[HSE06+D3] triclinic C₁₀H₇N₃ [P-1]: lattice constant a = 6.567 Å, lattice constant b = 7.086 Å, lattice constant c = 9.365 Å, density = 1.364 g/cm³, mean distance to the nearest neighbour = 1.147 Å
[r2SCAN] orthorhombic PtCoNi₂Al₄ intermetallic [Amm2]: lattice constant a = 2.987 Å, lattice constant b = 5.779 Å, lattice constant c = 11.50 Å, density = 8.020 g/cm³, mean distance to the nearest neighbour = 2.496 Å
[rVV10] C22H19NOSe [P1], at 1 GPa: volume = 9.4 Å³/atom; vs experiment: C22H19NOSe (P1) at ambient pressure: volume = 10.32 Å³/atom (100 K, diffraction)
[r2SCAN] C49 hafnium digermanide: density of states within about 0.2 eV of the Fermi level = 0.279 states/eV per atom